Simulation summary

When Ni (Fm-3m) is measured, the ordered moment is 0.62 μB (for Ni, neutron scattering). With r2SCAN meta-GGA, we obtain for hcp Ni [P63/mmc, #194] a density of states within about 0.4 eV of the Fermi level of 1.516 states/eV per atom, a spin polarisation near the Fermi level of -81.58 % and a largest spin moment on one atom of 0.738 μB.
Calculations on B2CrV [C2/m, #12] (superlattice with a 4 + 4 repeat) with r2SCAN meta-GGA yield a density of states within about 0.4 eV of the Fermi level of 0.494 states/eV per atom.
Calculations on Ir2LiSi [Fm-3m, #225] with r2SCAN meta-GGA yield a density of states within about 0.4 eV of the Fermi level of 0.266 states/eV per atom, a shear modulus (Hill average) of 141.0 GPa, a Young's modulus (Hill average) of 356.9 GPa, an elastic constant C11 of 480.3 GPa, an elastic constant C12 of 140.1 GPa and an elastic constant C44 of 124.4 GPa.
With PBEsol+SOC, we obtain for MgCoNiIn [F-43m] a density of states within about 0.4 eV of the Fermi level of 0.670 states/eV per atom, a largest spin moment on one atom of 0.258 μB and a largest orbital moment on one atom, in size of 0.025 μB.
Calculations on ordered Nb3Te0.5S0.5 [F4132, #210] (superlattice with a 2 + 2 repeat) with OFR2 yield a density of states within about 0.4 eV of the Fermi level of 0.599 states/eV per atom.
With HSE06 hybrid DFT, we obtain for BPd2 [I4/mcm, #140] a density of states within about 0.4 eV of the Fermi level of 0.293 states/eV per atom.
With SG4, we obtain for 6R-S2Ta a density of states within about 0.4 eV of the Fermi level of 0.510 states/eV per atom.
With rVV10, we obtain for AuCuF2S2 [P2/m, #10] (superlattice with a 1 + 1 repeat) a density of states within about 0.4 eV of the Fermi level of 0.594 states/eV per atom.